Within HSE06, a (101)-oriented ThCr2Si2-type RbCo₂Se₂ surface (slab thickness = 11.0 Å) (remark: doubtful) is found to have a calculated band gap of 0.8 eV.
Lu substituting for Mg (LuMg) (4-fold site) in low-pressure magnesium boron nitride (1-in-24 replacement) was studied in HSE06 (remark: doubtful), where its net spin moment of the cell equals 0.000 μB and its largest spin moment on one atom equals 0.000 μB.
Within PET-OMAD-S (machine-learned potential), a (100)-oriented ZrSbSe surface (Immm) (slab thickness = 7.5 Å) is found to have a surface energy of 1.1 J/m2.
N substituting for O (site 1 of 3) in CaRuBi2O8 (P2/m) (1 in 16) was studied in r2SCAN, where its substitution energy equals 4.4 eV.
a (101̄0)-oriented MoCo₅ surface (P6̄2m) (slab thickness = 15.1 Å) was studied in HSE06, where its calculated band gap equals 0.0 eV.
Re substituting for Mo (ReMo) (site 2 of 2) in α-nickel molybdate (1-in-4 replacement) was studied in HSE06 (remark: doubtful), where its calculated widest gap near the Fermi level equals 2.959 eV, its calculated gap between filled and empty levels equals 0.000 eV, its net spin moment of the cell equals 7 μB and its largest spin moment on one atom equals 1.717 μB. Measurements on undoped NiMoO4 (monoclinic alpha-NiMoO4, C2/m) find a band gap of 2.35 eV (powder, UV-Vis absorption).
The neutral Ru vacancy (VRu) in RuFeTe₄ (P2/m) (pure-element reservoirs, 24-atom supercell) was studied in SevenNet-0 (machine-learned potential), where its formation energy equals 0.7 eV.
Au₃Ag₂Zn₂ (C2/m) was studied in MACE-MPA-0 (machine-learned potential) (remark: without LO-TO splitting), where its highest zone-center phonon equals 147 cm-1.
Mo substituting for Ta (MoTa) in TiTaIr₂ (P4/mmm) (1-in-8 replacement) was studied in vdW-DF-C09, where its density of states within about 0.4 eV of the Fermi level equals 0.669 states/eV per atom.
Within r²SCAN+rVV10+SOC, Sn substituting for In in In3Te4 (P-43m) (1 in 12) is found to have a density of states within about 0.4 eV of the Fermi level of 0.396 states/eV per atom.
a (110)-oriented SnCdSe₂ surface (P4/mmm) (slab thickness = 5.8 Å) was studied in r2SCAN (remark: doubtful: it includes the strain energy of another functional's geometry), where its surface energy equals 0.2 J/m2.
Within LDA, a (001)-oriented Pb₃S₂Se surface (Immm) (slab thickness = 12.7 Å) is found to have a calculated smallest direct gap of 0.977 eV.
Pt substituting for Ir (PtIr) in Ti₂Ir₂Au (P4/mbm) (1-in-12 replacement) was studied in r2SCAN, where its lattice constant a equals 7.375 Å, its lattice constant c equals 2.930 Å, its mean distance from the doped site to its 11 nearest neighbours equals 2.762 Å and its change in volume per atom equals 0.265 %.
a (100)-oriented MgLaY surface (I4mm) (slab thickness = 9.4 Å) was studied in PBEsol, where its density of states within about 0.2 eV of the Fermi level equals 1.277 states/eV per atom.
Al₅Si (P6̄2m) was studied in LDA, where its density of states within about 0.2 eV of the Fermi level equals 0.457 states/eV per atom.
The neutral Te vacancy (VTe) (site 2 of 2) in Zr₂Te (C2/m) (supercell of 36 atoms) was studied in r2SCAN, where its mean outward shift of the defect site's first shell of neighbours equals -0.018 Å and its largest shift of a host atom equals 0.137 Å.